[PET-OMat-S (machine-learned potential)] Li₂PdO₂ (Immm): volume = 10.6 Å³/atom; vs lab value: volume 10.41 Å³/atom (diffraction)
[PBE] tetragonal perovskite barium titanate (remark: without LO-TO splitting): highest zone-center phonon frequency = 558 cm-1; vs lab value: highest zone-centre phonon 520 cm⁻¹ (tetragonal perovskite, powder, 300 K, Raman spectroscopy)